First-principles data

CoNi2Si6 (#164)
functional: DFT-PBE
density of states within about 0.2 eV of the Fermi energy: 0.206 states/eV per atom

K2NbVO6 (#123)
functional: DFT-r2SCAN
magnetization M: 0.0 μB/atom

BaSrTi2O6 (Pmm2)
functional: DFT-HSE06
calculated smallest direct gap: 3.743 eV
experiment: BaSrTi2O6 (alloy, Pm-3m): smallest direct gap 3.96 eV (film, optical transmittance)

Ca3Cu2O4Cl2 (#139), [001] axis strained uniaxially by +2.4%
functional: DFT-PBEsol
density of states within about 0.4 eV of the Fermi energy: 0.140 states/eV per atom
E_strained − E_unstrained: 1.133 meV/atom
axial stress under uniaxial loading (tensile positive): 0.932 GPa

SrSi2 (P-3m1)
functional: DFT-PBEsol
mass density: 3.478 g/cm³
average nearest-neighbor distance: 2.653 Å
cell parameter a: 3.966 Å
c: 5.039 Å
mean bond length between the Sr site and its 6 nearest neighbours: 3.133 Å
experiment: SrSi2 (cubic, P4332): density 3.45 g/cm³ (about 1.5 wt% Ca impurity, X-ray density)

wurtzite InP (P63mc)
functional: DFT-r2SCAN
calculated band-gap energy: 1.1 eV
experiment: InP (P63mc): band gap 1.42 eV (nanostructure, 300 K, photoluminescence)

δ1-molybdenum mononitride
functional: DFT-PBEsol
lowest zone-center optical phonon frequency (negative if imaginary): 502.6 cm-1

Cd2Sb2Te5 (#164)
functional: PBE+D3(BJ)
cell parameter a: 4.284 Å
c: 16.60 Å
mass density: 6.964 g/cm³
average nearest-neighbor distance: 2.994 Å

Fe2PtNi (#25), (010) plane strained biaxially by -1.5%, remaining dimensions unchanged
functional: EAM (force field)
E_strained − E_unstrained: 6.967 meV/atom
mean in-plane stress σ_∥ (positive = tensile): -6.628 GPa

KNaSe (#129)
functional: PBEsol0
calculated smallest direct gap: 3.746 eV

B4N3P (#156)
functional: PBE+D3(BJ)
remark: doubtful: the cell may not be fully relaxed
ΔH_f: -0.7 eV atom⁻¹

KV4O9 (#31)
functional: DFT-r2SCAN
highest spin moment of any atom: 1.040 μB

tetragonal bismuth(III) oxychloride (#129), [110] axis strained uniaxially by +4.5%
functional: MACE-MPA-0+D3(BJ) (machine-learned potential)
volume: 19 Å^3/atom
experiment: unstrained BiOCl (P4/nmm): volume 18.49 Å³/atom (293 K, diffraction)

KLaTi2O6 (#38)
functional: PBEsol+U
conduction-band effective mass: 1.11 mₑ

Ni2Bi2S3Se3 (R3)
functional: DFT-r2SCAN
density of states within about 0.2 eV of the Fermi energy: 0.647 states/eV per atom

GeSi7 (#160), [0001] axis strained uniaxially by +3%
functional: DFT-PBEsol
average transverse strain: -0.499 %

Ga8Se7S (#156), -3.6% equibiaxial strain in (0001)
functional: PBE+D3(BJ)
conduction-band effective mass: 0.53 mₑ

wurtzite cadmium monosulfide
functional: DFT-PBE
Hill shear modulus: 17.27 GPa
isotropic Young's modulus in the Voigt–Reuss–Hill (VRH) scheme: 46.76 GPa
C11: 77.89 GPa
C12: 44.45 GPa
C13: 37.28 GPa
experiment: shear modulus 15 GPa (hexagonal, 293 K, polycrystal average from single-crystal data), Young's modulus 42 GPa (hexagonal, 293 K, polycrystal average from single-crystal data), C11 85.65 GPa (hexagonal, single crystal, constant electric field), C12 58.1 GPa (hexagonal, single crystal), C13 47.9 GPa

InLiO (#123), (110) plane strained biaxially by +4.5%, remaining dimensions unchanged
functional: DFT-PBEsol
density of states within about 0.2 eV of the Fermi energy: 0.178 states/eV per atom
E_strained − E_unstrained: 29.84 meV/atom
mean in-plane stress σ_∥ (positive = tensile): 7.568 GPa

VW3S4Se4 (P3m1), on the lattice of TaW3S4Se4
functional: PBE+D3(BJ)
density of states within about 0.4 eV of the Fermi energy: 0.156 states/eV per atom
spin polarization around the Fermi energy: -23.74 %
highest spin moment of any atom: 0.768 μB

ScAlN2 (#166), -1% equibiaxial strain in (0001)
functional: DFT (LDA)
volume: 9 Å^3/atom

Ca4Mn4P3 (Cmcm)
functional: DFT-PBE
highest spin moment of any atom: 2.430 μB

Ba2ZrTiO6 (#25), 6 GPa
functional: DFT-r2SCAN
calculated band-gap energy: 2.8 eV
experiment: Ba2ZrTiO6 (alloy, Pm-3m) at ambient pressure: band gap 3.3 eV (diffuse reflectance)

CuAu-ordered Ga2AsSb (#115), [001] axis strained uniaxially by +0.5%
functional: CHGNet 0.3.0+D3(BJ) (machine-learned potential)
volume: 25 Å^3/atom